Formula; Space group; Case; Theory; Remark; Result; lab value
rhombohedral ordered Sn0.25Si0.75; R3m; Al_Si (next to 4 Si), 1 out of 21; DFT (PBE); -; "lattice constant a 4.067 Å; c 20.20 Å; avg. dopant–NN distance (4 neighbors) 2.494 Å; change in cell volume per atom 0.586 %"; -
tetragonal Pt5Au3; I4/mmm; -; DFT (PBE); -; D(E) averaged from about 0.4 eV below to about 0.4 eV above E_F 0.931 states/eV per atom; -
orthorhombic Ge3Si2C; Imm2; -; PET-MAD-S 1.6 (machine-learned potential); -; formation energy 0.20 eV atom⁻¹; -
rhombohedral CdSiO3; R32; Li_Cd, 1 out of 8; AM05; -; "calculated widest gap in the density of states around E_F 1.892 eV; calculated HOMO-LUMO gap 0.000 eV"; undoped CdSiO3 (P21/c): band gap 5.1 eV (powder, 10 K, synchrotron UV-VUV luminescence excitation edge)
Ga3As2Sb; Imm2; -; DFT (PBEsol); -; "lattice constant a 4.113 Å; b-axis length 12.33 Å; c 5.805 Å; crystallographic density D_x 5.425 g/cc; mean NN distance 2.480 Å; smallest interatomic separation 2.455 Å"; -
rhombohedral TaSTe; R3m; free-standing 2D crystal, number of layers: 4; optB86b-vdW; doubtful; work function Φ 5.05 eV; -
hexagonal GaS; -; free-standing 2D crystal, number of layers: 4; DFT-LDA; -; cleavage energy 0.17 J m-2; -
TiMoTe4; P-6m2; In substituting for Mo, 1 in 4; DFT-LDA; doubtful: it includes the strain energy of another functional's geometry; ΔE_sub 2.41 eV; -
(001) orthorhombic MoFe2B4 surface; Immm; thickness t = 18.8 Å; DFT (PBEsol); -; "mean NN distance 1.934 Å; z_max − z_min of the slab's atomic positions 17.06 Å; smallest interatomic separation 1.779 Å"; -
NbSnS4; C2/m; -; PBE+D3(BJ); -; formation energy -0.76 eV atom⁻¹; -
(001) FeSi-type PtAl surface; -; thickness t = 4.9 Å; PET-OMAD-S (machine-learned potential); -; surface energy per unit area 1.55 J m-2; -
(11-20) rhombohedral Zr2CN surface; R-3m; thickness t = 8.2 Å; DFT (PBEsol); -; "mean NN distance 2.192 Å; z_max − z_min of the slab's atomic positions 6.480 Å; smallest interatomic separation 2.112 Å"; -